{"compound": "GdPdPb", "space_group": "P-62m", "method": "GGA-PBE", "volume [Å³ per atom]": 23.7}
{"compound": "Cs3AuPbGe3", "space_group": "Pmn21", "method": "r²SCAN+rVV10", "volume [Å³ per atom]": 37.3}
{"compound": "Cu2TaPN4", "space_group": "I-4", "method": "r²SCAN+rVV10", "volume [Å³ per atom]": 10.9}
{"compound": "Ca2V3O8", "space_group": "C2/m", "method": "r²SCAN+U", "volume [Å³ per atom]": 12.0}
{"compound": "RuOs2B2", "space_group": "I4/mmm", "method": "r²SCAN", "volume [Å³ per atom]": 11.6}
{"compound": "CaMn3O6", "space_group": "C2/c", "method": "r²SCAN+U", "volume [Å³ per atom]": 11.0, "lab value": "CaMn3O6 (P21/c): volume = 10.85 Å³/atom (diffraction)"}
{"compound": "SiO2", "space_group": "I4/mmm", "method": "r²SCAN", "volume [Å³ per atom]": 21.4, "lab value": "SiO2 (P3221): volume = 12.54 Å³/atom (diffraction)"}
{"compound": "CaEu4Br4F6", "space_group": "P-3m1", "method": "r²SCAN", "volume [Å³ per atom]": 23.4}
{"compound": "Rb2BaCrI6", "space_group": "P-1", "method": "r²SCAN+rVV10", "volume [Å³ per atom]": 41.5}
{"compound": "Cs3ScSiS5", "space_group": "C2/m", "method": "HSE", "volume [Å³ per atom]": 37.7}
{"compound": "Na3La3Mo20S46", "space_group": "P1", "method": "r²SCAN+rVV10", "volume [Å³ per atom]": 19.3}
{"compound": "Lu2YPt2", "space_group": "R-3", "method": "r²SCAN", "volume [Å³ per atom]": 23.2}
{"compound": "CaMgFeH6", "space_group": "P-3m1", "method": "GGA-PBE", "volume [Å³ per atom]": 9.3}
{"compound": "EuAc2O4Cl", "space_group": "P4/mmm", "method": "r²SCAN+rVV10", "volume [Å³ per atom]": 19.4}
{"compound": "Ar2LaInF6", "space_group": "Fm-3m", "method": "HSE", "volume [Å³ per atom]": 17.7}
{"compound": "ZrNTe", "space_group": "R-3m", "method": "r²SCAN", "volume [Å³ per atom]": 21.4}
{"compound": "Mg2Ta7H11", "space_group": "C2", "method": "r²SCAN", "volume [Å³ per atom]": 9.5}
{"compound": "Na2CrN2", "space_group": "Ibam", "method": "r²SCAN", "volume [Å³ per atom]": 13.2}
{"compound": "NiCN2", "space_group": "P63/mmc", "method": "r²SCAN", "volume [Å³ per atom]": 9.8, "lab value": "volume = 9.98 Å³/atom (293 K, diffraction)"}
{"compound": "LuPtHg", "space_group": "P63/mmc", "method": "r²SCAN", "volume [Å³ per atom]": 20.6}
{"compound": "RbZn2(BO3)Cl2", "space_group": "R32", "method": "HSE", "volume [Å³ per atom]": 22.1}
{"compound": "MnRuOs3", "space_group": "Cmcm", "method": "r²SCAN", "volume [Å³ per atom]": 13.7}
{"compound": "Zr5PdSb3", "space_group": "P63/mcm", "method": "r²SCAN", "volume [Å³ per atom]": 21.2}
{"compound": "Na2HgO2", "space_group": "I4/mmm", "method": "r²SCAN", "volume [Å³ per atom]": 15.3, "lab value": "volume = 15.49 Å³/atom (diffraction)"}
{"compound": "Sr2CuTaO6", "space_group": "C2/m", "method": "r²SCAN", "volume [Å³ per atom]": 12.2}
{"compound": "CaGd3SbO4", "space_group": "Cm", "method": "GGA-PBE", "volume [Å³ per atom]": 19.2}
{"compound": "InIr3S6", "space_group": "Pc", "method": "r²SCAN", "volume [Å³ per atom]": 17.1}
{"compound": "BiMnF8", "space_group": "C2/m", "method": "r²SCAN+U", "volume [Å³ per atom]": 14.0}
{"compound": "Rb2HgTe2", "space_group": "Ibam", "method": "r²SCAN+rVV10", "volume [Å³ per atom]": 44.5}
{"compound": "Ca2Eu3Br4F6", "space_group": "I4mm", "method": "r²SCAN+rVV10", "volume [Å³ per atom]": 19.1}
{"compound": "ScRuRhAl", "space_group": "F-43m", "method": "GGA-PBE", "volume [Å³ per atom]": 15.1}
{"compound": "NaGdPt6B2", "space_group": "P6/mmm", "method": "r²SCAN", "volume [Å³ per atom]": 15.2}